r2SCAN+U predicts that CoMn₃O₈ (space group No. 186) has a volume of 9.8 Å³/atom.

DFT (r2SCAN) gives CrH₆K₂Li (space group No. 164) a volume of 14.0 Å³/atom.

r2SCAN+rVV10 predicts that Ag₂CeLaSb₄ (space group No. 99) has a volume of 25.9 Å³/atom.

r2SCAN+U predicts that KNiO₈Tc₂ (space group No. 12) has a volume of 16.0 Å³/atom.

r2SCAN+U+rVV10 predicts that BrF₂Ni (space group No. 166) has a volume of 17.3 Å³/atom.

DFT (r2SCAN) predicts that Ga₂Th₃ (space group No. 127) has a volume of 27.2 Å³/atom. Experiment gives Ga2Th3 (P4/mbm) a volume of 27.03 Å³/atom (diffraction).

DFT (r2SCAN) predicts that Nb₂InC (niobium indium carbide) (space group No. 166) has a volume of 15.9 Å³/atom.

DFT (r2SCAN) predicts that BiScO₃ (bismuth scandate) (space group No. 14) has a volume of 14.0 Å³/atom. Experiment gives BiScO3 (C2) a volume of 13.73 Å³/atom (diffraction).

DFT (r2SCAN) predicts that antiperovskite AgMn₃N has a volume of 13.0 Å³/atom. When it is measured, the volume is 12.99 Å³/atom (diffraction).

DFT (r2SCAN) gives Hf₂MgSn (space group No. 123) a volume of 21.1 Å³/atom.

DFT (r2SCAN) gives Fe₁₄MnV (space group No. 65) a volume of 11.9 Å³/atom.

DFT (r2SCAN) gives KDyGe2O6 (space group C2/c) a volume of 14.4 Å³/atom.